First-principles data

| crystal | space group | system | measured | functional | remark | result |
|---|---|---|---|---|---|---|
| cristobalite-like GeSe2 | I-42d | -2.4% uniaxial strain along [100], other dimensions held | unstrained GeSe2 (P21/c): band gap = 2.5 eV (crystalline) | hybrid DFT (HSE06) | - | computed smallest valence-to-conduction band gap at the same k-point 2.458 eV |
| ZrTiMo2Si4 | Pmm2 | - | - | DFT (PBE) | - | density of electronic states g(E) within roughly 0.2 eV on either side of the Fermi level 0.558 states/eV per atom |
| Sc2ReO5 | P4/n | - | - | r2SCAN+D3(BJ) | - | volume per atom 10.9 Å³ per atom |
| Lu4Ag2LiCuS8 | Cm | - | - | PBEsol+D3(BJ) | - | reciprocal of the direction-averaged inverse hole effective mass 0.534 m₀ |
| B1 ErAs | - | - | - | MACE-MPA-0 (machine-learned potential) | without LO-TO splitting | maximum zone-center phonon frequency (no LO-TO splitting) 154 1/cm |
| MnFe6Co | P4/mmm | -1.5% biaxial strain in the (001) plane | - | DFT (PBEsol) | - | density of electronic states g(E) within roughly 0.2 eV on either side of the Fermi level 0.933 states/eV per atom; spin polarization P close to the Fermi level 28.01 %; maximum spin magnetic moment on a single atom 2.261 Bohr magnetons |
| tetragonal PbTiO3 | - | - | volume = 12.63 Å³/atom (diffraction) | rev-vdW-DF2 | - | volume per atom 12.8 Å³ per atom |
| BaPb3S2Se2 | R-3m | - | - | DFT (PBEsol) | - | electron effective mass 0.19 m₀ |